First-principles data

LDA predicts that orthorhombic BAlNSb in Pmm2 (P = 3 GPa) has a mean density of states in a window of roughly ±0.2 eV centred on EF of 0.223 states/eV per atom and a mean Fermi velocity ⟨vF⟩ of 7.621 10⁵ m/s.
PBEsol predicts that InGaAsP in Pmn21 has a GH of 37.25 GPa and a Hill-averaged Young's modulus of 94.50 GPa.
PBE predicts that monoclinic Ti3VSi8 in Cm has a mean density of states in a window of roughly ±0.4 eV centred on EF of 0.381 states/eV per atom.
LDA gives trigonal titanium carbide in P3m1 a mean density of states in a window of roughly ±0.2 eV centred on EF of 0.525 states/eV per atom.
PBEsol+D3 predicts that orthorhombic MgCdZn2O4 in Ima2 has a formation energy per atom of -1.76 eV per atom.
r2SCAN predicts that monoclinic PbSnBr2I2 in Pm (remark: doubtful: it includes the strain energy of another functional's geometry) has a formation energy per atom of -0.93 eV per atom.
r2SCAN gives YScSi2O7 in C2 (remark: doubtful) a harmonic average of the effective mass of holes over crystal directions of 2.337 m_e.
PET-MAD-S 1.6 (machine-learned potential) gives monoclinic ordered Sc0.875In0.125N in C2/m (biaxially strained by +1% in the (010) plane) an atomic volume of 11.6 A^3/atom.
PBEsol predicts that IrPt2Ni5Si8 in Pm (+2.4% biaxial strain in the (001) plane) has an a-axis length of 7.980 angstrom, a lattice parameter b of 3.492 angstrom, a c lattice constant of 7.674 angstrom, a density ρ of 8.582 g cm⁻³, a ⟨dNN⟩ of 2.314 angstrom and a minimum first-shell coordination distance d_min of Ni of 2.235 angstrom.
GW (G0W0 from PBEsol) predicts that trigonal Pb2Sc2Se5 in P-3m1 has a theoretical Eg^dir of 1.465 eV.
MACE-MPA-0 (machine-learned potential) predicts that In2AlGaS6 in R3 has a single-crystal elastic constant C44 of 18.80 GPa, a polycrystalline Poisson's ratio ν (Hill average) of 0.359, a polycrystalline longitudinal elastic wave velocity vl of 5.162 km s⁻¹, a polycrystalline transverse sound velocity of 2.421 km s⁻¹ and a Debye temperature (elastic) of 297.1 K.
LDA gives hexagonal SbBN2 in P-6m2 (remark: without LO-TO splitting) a highest-frequency Γ mode without LO–TO splitting of 838 cm-1.
MACE-MPA-0 (machine-learned potential) predicts that monoclinic RbAu3S2 in C2/m has a frequency of the lowest Γ-point optical mode (negative values denote imaginary frequencies) of 15.91 cm-1.
LDA predicts that trigonal CdZn7S6Te2 in P3m1 (remark: doubtful: it includes the strain energy of another functional's geometry) has a formation energy per atom of -0.69 eV per atom.
PBEsol predicts that orthorhombic WTiSi2 in Imm2 has a mean density of states in a window of roughly ±0.2 eV centred on EF of 0.363 states/eV per atom and a mean Fermi velocity ⟨vF⟩ of 5.239 10⁵ m/s.
HSEsol predicts that tetragonal LuCuF2Cl2 in P4mm has a theoretical Eg^dir of 3.698 eV.
PBEsol predicts that tetragonal LiAgGa2S4 in I-42m (biaxially strained by -1.2% in the (001) plane) (remark: doubtful: the differences between the cells may be largely numerical noise or rounding) has an average electron effective mass of 0.23 m_e.
r2SCAN gives cubic ordered Sn0.5Si0.5O2 in F-43m a theoretical Eg^dir of 3.791 eV.
HSE06@PBE predicts that orthorhombic GaAl2As3 in Imm2 (biaxially strained by +2% in the (001) plane) has a theoretical Eg^dir of 1.841 eV.
PET-OMat-S (machine-learned potential) predicts that rhombohedral CuAuTe2 in R-3m (same cell size and shape as CuSbTe2) has a frequency of the lowest Γ-point optical mode (negative values denote imaginary frequencies) of -86.46 cm-1.
r2SCAN gives triclinic MgZrS3 in P1 a harmonic average of the effective mass of holes over crystal directions of 1.310 m_e.
PET-OMat-S (machine-learned potential) predicts that PdNi6CuIn4 in Pmm2 has a formation energy per atom of -0.04 eV per atom.
PBE+D3 gives WZ aluminum arsenide a GH of 38.78 GPa, a Hill-averaged Young's modulus of 98.39 GPa, a single-crystal elastic constant C11 of 127.3 GPa, a single-crystal elastic constant C12 of 48.78 GPa and a single-crystal elastic constant C13 of 33.65 GPa. When AlAs (F-43m) is measured, the shear modulus is 42.4 GPa and the Young's modulus is 116 GPa.
SevenNet-l3i5 (machine-learned potential) gives CdZrCSe in P3m1 (+1% uniaxial strain along [0001]) a frequency of the lowest Γ-point optical mode (negative values denote imaginary frequencies) of 69.49 cm-1.
PBEsol predicts that K4Br3Cl in Im-3m has a density ρ of 3.045 g cm⁻³, a ⟨dNN⟩ of 3.368 angstrom, an a-axis length of 7.779 angstrom and a ⟨d⟩ from the K site to its 8 NNs of 3.368 angstrom.
PBEsol gives tetragonal La2NiAlO6 in P4/mmm a density ρ of 7.080 g cm⁻³, a ⟨dNN⟩ of 2.036 angstrom, an a-axis length of 3.789 angstrom, a c lattice constant of 7.507 angstrom and a ⟨d⟩ from the Ni site to its 6 NNs of 1.887 angstrom.
PBE predicts that Sc5In2N7 in I4/mmm (+2% biaxial strain in the (110) plane) has an a-axis length of 3.240 angstrom, a c lattice constant of 32.88 angstrom, a density ρ of 5.317 g cm⁻³, a ⟨dNN⟩ of 2.251 angstrom, a minimum first-shell coordination distance d_min of In of 2.254 angstrom and a longest In bond length in the first coordination shell of 2.432 angstrom.
PBEsol predicts that rhombohedral NaInF4 in R-3m has a bulk modulus B of 63 GPa.
PBE gives Mg3MnTe4 in P-4m2 (+2.25% biaxial strain in the (001) plane, other dimensions held) a ⟨dNN⟩ of 2.824 angstrom, a minimum first-shell coordination distance d_min of Mg of 2.854 angstrom and a longest Mg bond length in the first coordination shell of 2.860 angstrom.
LDA predicts that monoclinic PbGeSSe in Pm (remark: doubtful: the gap is so narrow that the bands may be inverted) has a harmonic average of the effective mass of holes over crystal directions of 0.325 m_e.
PBEsol gives monoclinic Ta2NbPC2 in Pm a formation energy per atom of -0.25 eV per atom.
PBEsol predicts that zincblende iron(II) oxide (remark: not the ground state) has a mean density of states in a window of roughly ±0.2 eV centred on EF of 0.960 states/eV per atom, a mean Fermi velocity ⟨vF⟩ of 1.772 10⁵ m/s, a near-EF spin polarization of -74.75 % and a maximum site-projected spin moment of 3.311 μ_B. Experiment gives FeO (Fm-3m) an ordered moment of 4.03 μB (for Fe, for the composition Fe₀.₉₉O, at 8 K, by neutron diffraction, on a powder).